Simulation summary

Within r2SCAN, LuZrF6 (space group Fm-3m) is found to have a largest atomic moment of 0.43 μB, a magnetisation of 0.00 T and a lead of parallel spins over the best other order of -3 meV per magnetic atom.
CsCl-type HfCo was studied in r2SCAN+rVV10, where its largest atomic moment equals 1.42 μB, its magnetisation equals 0.36 T, its size of the spin polarisation at Fermi level equals 63 % and its lead of parallel spins over the best other order equals 33.5 meV per magnetic atom.
cubic La$_{2}$AgIn (space group Fm-3m, #225) was studied in r2SCAN (remark: the magnetic order is undecided), where its largest atomic moment equals 0.08 μB, its magnetisation equals 0.03 T, its size of the spin polarisation at Fermi level equals 44 % and its lead of parallel spins over the best other order equals 2 meV per magnetic atom.
orthorhombic ScMn$_{2}$Al$_{3}$ (space group Pmmm, #47) was studied in r2SCAN, where its largest atomic moment equals 3.21 μB, its magnetisation equals 0.00 T, its size of the spin polarisation at Fermi level equals 0.0 % and its lead of parallel spins over the best other order equals -13 meV per magnetic atom.
monoclinic Ni$_{3}$Mn$_{2}$O$_{6}$ (space group C2, #5) was studied in r2SCAN+U, where its largest atomic moment equals 3.35 μB, its magnetisation equals 0.63 T and its lead of parallel spins over the best other order equals -47 meV per magnetic atom.
cubic Rb$_{2}$NiPtCl$_{6}$ (space group Fm-3m, #225) was studied in r2SCAN+rVV10, where its largest atomic moment equals 1.30 μB and its magnetisation equals 0.00 T.
Within r2SCAN, perovskite NaFeF$_{3}$ is found to have a largest atomic moment of 3.38 μB, a magnetisation of 0.00 T and a lead of parallel spins over the best other order of -41 meV per magnetic atom. In the lab, NaFeF3 (Pnma) shows an ordered moment of 4.242 μB (for Fe, powder neutron diffraction).
monoclinic Na$_{2}$GeReO$_{6}$ (space group P2$_{1}$/c, #14) was studied in r2SCAN, where its largest atomic moment equals 0.44 μB, its magnetisation equals 0.11 T, its size of the spin polarisation at Fermi level equals 100 % and its lead of parallel spins over the best other order equals 10 meV per magnetic atom.